Calculated properties

AgIr3 in P4/mmm, #123 / DFT (LDA) / cell volume per atom 14.4 Å3/atom
rock-salt NbC in Fm-3m / DFT-r2SCAN / cell volume per atom 11.3 Å3/atom [expt.: volume 11.16 Å³/atom (diffraction)]
SnAgCu2 in P-6m2, #187 / r2SCAN+rVV10+SOC / cell volume per atom 17.4 Å3/atom
K2Te in Fm-3m, #225, biaxial ε∥ = +1%, (001) plane / DFT-r2SCAN / cell volume per atom 46.3 Å3/atom [expt.: unstrained K2Te (Fm-3m): volume 45.15 Å³/atom (diffraction)]
rutile RuO2 / GFN1-xTB (tight binding) / cell volume per atom 10.6 Å3/atom [expt.: volume 10.46 Å³/atom (diffraction)]
AlBaGeH in P3m1, #156, under 2 GPa / DFT-PBEsol / cell volume per atom 19.9 Å3/atom [expt.: AlBaGeH (P3m1) at ambient pressure: volume 21.32 Å³/atom (300 K, diffraction)]
hexagonal WC, -2.4% uniaxial deformation along [0001] / MACE-MPA-0 (machine-learned potential) / cell volume per atom 10.1 Å3/atom [expt.: unstrained WC (P-6m2): volume 10.38 Å³/atom (diffraction)]
tr3-CaSi2 / DFT-r2SCAN / cell volume per atom 22.4 Å3/atom [expt.: CaSi2 (P-3m1): volume 22.25 Å³/atom (diffraction)]
RbO3Cl in R3m, #160 / PBE+D3 / cell volume per atom 17.2 Å3/atom [expt.: volume 17.51 Å³/atom (diffraction)]
In2GaN3 in P-3m1 / DFT-PBEsol / cell volume per atom 11.5 Å3/atom
C in R-3m, #166, biaxial ε∥ = -1%, (0001) plane / rev-vdW-DF2 / cell volume per atom 8.8 Å3/atom [expt.: unstrained C (Fd-3m): volume 5.67 Å³/atom (303 K, diffraction)]
Cd4SrBaAs4 in C2/m, #12 / DFT-PBEsol / cell volume per atom 26.0 Å3/atom
rocksalt PbSe in Fm-3m, #225 / DFT (LDA) / cell volume per atom 27.4 Å3/atom [expt.: volume 28.45 Å³/atom (120 K, diffraction)]
AlCu2Ag in P-3m1, #164 / DFT-PBEsol / cell volume per atom 13.7 Å3/atom
Pb3La in Pm-3m, #221 / DFT-r2SCAN / cell volume per atom 30.2 Å3/atom [expt.: volume 30.16 Å³/atom (diffraction)]
W2Ta in I4/mmm, #139 / PET-OMAD-S (machine-learned potential) / cell volume per atom 16.3 Å3/atom